DFT results

Hg2AlIn3Se8 (C2); DFT (PBEsol); cell volume per atom 27 A^3/atom
vacancy-ordered double perovskite Rb2SnCl6; PET-OMat-S (machine-learned potential); cell volume per atom 32 A^3/atom; vs expt.: volume = 28.94 Å³/atom (diffraction)
4H-Cu (P63/mmc); DFT (PBEsol); cell volume per atom 11 A^3/atom; vs expt.: Cu (Fm-3m): volume = 11.49 Å³/atom (180 K, diffraction)
Pb2Ti2O5S (Amm2, orthorhombic); DFT (PBE); cell volume per atom 16 A^3/atom
Na3AsS4 (I-43m, cubic); DFT (PBEsol); cell volume per atom 21 A^3/atom
YGaSc3InN6 (Cm, monoclinic); PET-OMAD-S (machine-learned potential); cell volume per atom 12 A^3/atom
PbSn3O4 (Amm2, orthorhombic); PBE+D3(BJ); cell volume per atom 18 A^3/atom
W2S3Se (Pm); rev-vdW-DF2; cell volume per atom 19 A^3/atom